First-principles data

Compound, Space group, Theory, Result, measured
monoclinic Ti₂Ta₂C₃, C2/m, r²SCAN-L, calculated bandgap 0.0 eV, -
tetragonal BeZnSn₂N₄, I4̄, GGA-PBEsol, second-order elastic constant C13 124.4 GPa; second-order elastic constant C33 235.3 GPa; second-order elastic constant C44 113.6 GPa; ν_VRH 0.283; aggregate compressional wave velocity VP 6.444 km/s; polycrystalline transverse sound velocity 3.542 km/s, -
trigonal Ca₂SeH₂, P3̄m1, r²SCAN, hole conductivity effective mass (directional harmonic mean) 0.489 mₑ, -
orthorhombic CN, Pnnm, HSE, unit-cell edge length a 3.912 Å; lattice parameter b 5.262 Å; lattice parameter c 2.357 Å; density ρ 3.562 g/cm3; average nearest-neighbour interatomic distance 1.422 Å; shortest C–neighbor distance in the first coordination shell 1.422 Å, "a = 3.935 Å (single crystal, synchrotron single-crystal XRD, on the paper's own axes)"